Simulation summary

Ga2AlAs3 [Imm2] was studied in PBE+D3, where its theoretical energy gap equals 0.95 eV. Within PBE0@PBE, AlGa3N4 [Cm, monoclinic] is found to have a theoretical energy gap of 4.58 eV. As measured, Al0.25Ga0.75N (alloy) has an optical gap of 4.2 eV (film, nanostructure, 10 K, approximate absorption edge, waveguide layer in GaN quantum dot heterostructure, photoluminescence excitation). A sheet of HfSnTeSSe2 was studied in HSEsol (remark: doubtful: the step to a band edge, which was taken from another method's bands, may not hold here), where its theoretical energy gap equals 0.00 eV. Within GW (G0W0@PBE), rock-salt lithium chloride [Fm-3m, cubic] is found to have a theoretical energy gap of 9.03 eV. Experiment gives LiCl (Fm-3m) a band gap of 9.4 eV. Within LDA, Al3N4Sc [Pm-3m, cubic] is found to have a theoretical energy gap of 1.86 eV. Within PBE, the (010) surface of In3GaN4 [Cm] (7.0 Å film) is found to have a theoretical energy gap of 0.66 eV. Within HSE06@PBE, a (110) slab of stishovite (silicon(IV) oxide) (d_slab = 5.9 Å) is found to have a theoretical energy gap of 6.12 eV. In experiments on bulk SiO2 (P42/mnm), the optical gap is 8.75 eV (single crystal, 290 K, optical absorption threshold). Within PBEsol, N7Sc5Y2 [C2/m, monoclinic] is found to have a theoretical energy gap of 0.00 eV. Within PBEsol, Cr2MoN6Ti3 [P-6, hexagonal] is found to have a theoretical energy gap of 0.00 eV. Within PBEsol, LiAlBr4 (lithium aluminum tetrabromide) [Cmmm, orthorhombic] is found to have a theoretical energy gap of 2.41 eV. Within PBE0@PBE, RbBa2PCl2 [P-6m2] is found to have a theoretical energy gap of 2.79 eV. In3GaScAlN6 [Cm] was studied in WC, where its theoretical energy gap equals 0.93 eV. The (100) surface of Ga3PAsSb [Imm2] (8.2 Å film) was studied in WC, where its theoretical energy gap equals 0.61 eV. A sheet of WSSe [P-3m1] (2 layers) was studied in LDA, where its theoretical energy gap equals 1.03 eV. Experimentally, WSSe (P3m1) has an optical gap of 1.89 eV (film, 1 layer, 4 K, reflectance contrast and photoluminescence). Within mBJ, Cs4H4O16SSe3 [P1, triclinic] is found to have a theoretical energy gap of 6.10 eV. AuPd2 [Cmcm, orthorhombic] was studied in PBEsol, where its theoretical energy gap equals 0.00 eV.